First-principles data

K2NiF4 [I4/mmm] by r2SCAN meta-GGA (remark: not the ground state) → mean atomic volume 14.9 Å^3/atom [experiment: volume 15.06 Å³/atom (diffraction)]
Mo4Cr3WMn4Ga4 [P-43m] by r2SCAN meta-GGA (remark: doubtful) → mean atomic volume 14.6 Å^3/atom
Sc6AsN5 [P31m] by SevenNet-l3i5 (machine-learned potential) → elastic constant C44 44.07 GPa, isotropic Poisson ratio (VRH) 0.381, longitudinal wave velocity of the polycrystalline aggregate 6.423 km s⁻¹, transverse acoustic velocity vT in polycrystalline form 2.817 km s⁻¹, θD^el 375.7 K
Ba2MnP2O8 [C2/m], -1.6% equibiaxial strain in (001) by HISS → mean atomic volume 16.0 Å^3/atom [experiment: unstrained Ba2MnP2O8 (P21/c): volume 14.89 Å³/atom (diffraction)]
RaSrBiSbO6 [F-43m] by DFT (PBEsol) (remark: without LO-TO splitting) → top zone-centre optical mode 701 1/cm
Cu3SbS4 [P-43m] by DFT (PBEsol) → ΔHf -0.26 eV per atom [experiment: Cu3SbS4 (I-42m): formation enthalpy -200 kJ/mol (298 K, EMF)]
Pb3Hg2ZnTe6 [Cm] by HSE06 hybrid DFT → calculated Eg^dir 1.477 eV
Co11Si5 [Pm-3m] by DFT (PBEsol) → total magnetic moment per atom 0.70 μB/atom
Ba2SnIn [Cm], uniaxial strain ∥ [100]: -1.5% by DFT-LDA → calculated VBM–CBM gap 0.00 eV
RbHg4Bi3 [P4/mmm] by HSE06 hybrid DFT → calculated VBM–CBM gap 0.00 eV
Nb3Cr [P63/mmc] by r2SCAN meta-GGA → D(E) averaged from about 0.4 eV below to about 0.4 eV above EF 0.799 states/eV per atom, ΔE relative to C2/m 62.06 meV per atom
Ga3AlNP3 [Amm2] by r2SCAN meta-GGA → calculated VBM–CBM gap 0.00 eV
SrPtF6 [Fm-3m], +1.5% equibiaxial strain in (001) by GLLB-SC (remark: doubtful) → average electron effective mass 2.25 m₀
Sr2Ti2O5 [Pmmm] by MACE-MPA-0 (machine-learned potential) → mean atomic volume 13.6 Å^3/atom
NaAgC2 [P42/mmc] by PET-OMAD-S (machine-learned potential) → ΔHf 0.63 eV per atom
Y3AlN [Pm-3m] by r2SCAN meta-GGA → isotropic Poisson ratio (VRH) 0.194, longitudinal wave velocity of the polycrystalline aggregate 6.348 km s⁻¹, transverse acoustic velocity vT in polycrystalline form 3.913 km s⁻¹, θD^el 460.9 K
AgBiSb2Te4 [Pmmm] by MS-PBEl → calculated VBM–CBM gap 0.00 eV
Ti2ZrCo3 [P4/mmm] by HSEsol → D(E) averaged from about 0.2 eV below to about 0.2 eV above EF 0.574 states/eV per atom
rhombohedral S [R-3], +0.75% equibiaxial strain in (0001) by MGGAC → calculated Eg^dir 3.151 eV
K6Fe2O5 [Cm], uniaxial strain ∥ [001]: +0.8% by DFT (PBEsol) → mean atomic volume 19.5 Å^3/atom
YLuO3 [Pnma], -1.5% equibiaxial strain in (100) by r2SCAN meta-GGA → mean atomic volume 13.3 Å^3/atom
Os4Si3Ge3 [C222] by PET-OMat-S+D3(BJ) (machine-learned potential) → ΔHf -0.26 eV per atom
ZnGeN2 [R3m] by PET-OMAD-S (machine-learned potential) (remark: without LO-TO splitting) → top zone-centre optical mode 764 1/cm [experiment: ZnGeN2 (Pna21): highest zone-centre phonon 785.9 cm⁻¹ (single crystal, polarized micro-Raman)]
Mn2W5 [C2/m] by MACE-MPA-0 (machine-learned potential) (remark: without LO-TO splitting) → top zone-centre optical mode 226 1/cm
In2Ga2PSb3 [P3m1], in the In2Ga2AsSb3 lattice by r2SCAN meta-GGA → Hill-averaged shear modulus GH 25.42 GPa, polycrystalline Young's modulus (Hill) 64.13 GPa, elastic constant C11 76.67 GPa, elastic constant C12 30.69 GPa, elastic constant C13 21.14 GPa, elastic constant C33 105.4 GPa
Cd2ScPd3 [P4/mmm], on the lattice of Mg2ScPd3 by HSE06 hybrid DFT → D(E) averaged from about 0.2 eV below to about 0.2 eV above EF 0.336 states/eV per atom
Mg2CdZnTe4 [Cm] by DFT (PBEsol) → ΔHf -0.59 eV per atom
Ag2HgSiSeTe3 [Cm] by r2SCAN meta-GGA → transverse acoustic velocity vT in polycrystalline form 1.351 km s⁻¹, θD^el 145.5 K
Ca4S3 [R-3m] by DFT-LDA (remark: without LO-TO splitting) → top zone-centre optical mode 300 1/cm
V3Se4 [P-1], [100] axis strained by +2.25%, remaining dimensions unchanged by MACE-MPA-0 (machine-learned potential) → E_strain 3.499 meV per atom, uniaxial stress (tension positive) 2.631 GPa
ErTl3 [Pm-3m] by r2SCAN+rVV10 (remark: not the ground state) → D(E) averaged from about 0.2 eV below to about 0.2 eV above EF 2.337 states/eV per atom, ⟨vF⟩ 2.220 10⁵ m/s, electron spin polarization in an energy window around EF -77.65 %, maximum site-projected spin moment 2.538 μB
SrTiNiAs2 [I-4m2], in the SrVNiAs2 lattice by rMS-RPBEl → D(E) averaged from about 0.2 eV below to about 0.2 eV above EF 0.186 states/eV per atom